Computed values

At the PET-OMat-S (machine-learned potential) level, the (001) surface of Ta2AlO6 in P42/mnm (4.5 Å film) shows a surface energy σ of 2.38 J m⁻².
At the HSE06 level, the (110) surface of Ba2IrO6 in Fm-3m (8.6 Å film) shows a calculated energy band gap of 0.00 eV.
According to LDA, the (010) surface of RbK4F5 in C2/m (7.6 Å film) (remark: doubtful: it includes the strain energy of another functional's geometry) has a surface energy σ of 0.50 J m⁻².
According to HSE06, ordered Ga0.75Al1.25NP in Pm has a calculated maximum gap around the Fermi energy of 0.603 eV and a calculated HOMO-LUMO energy gap ΔE_HL of 0.603 eV.
At the MS-B86bl level, the VMo2B2(101) surface in P4/mbm (9.6-Å-thick slab) shows an average DOS within approximately ±0.2 eV of the Fermi level of 0.516 states/eV per atom.
According to HSE06, Rb2CaBr4 in C2/m has a calculated energy band gap of 5.33 eV.
At the r²SCAN level, a (100) film of WPt2Ni (film thickness ca. 10 Å, Miller indices {110} in the underlying tetragonal lattice, Pd substitution at the outermost Ni positions) shows an electron work function of 5.35 eV.
Measurements on SnSSe (alloy, P-3m1) find a band gap of 1.59 eV (nanostructure, diffuse reflectance). According to PBE0, a neutral Sn vacancy in SnSSe in C2 (36-atom cell) has a calculated maximum gap around the Fermi energy of 2.870 eV and a calculated HOMO-LUMO energy gap ΔE_HL of 2.870 eV.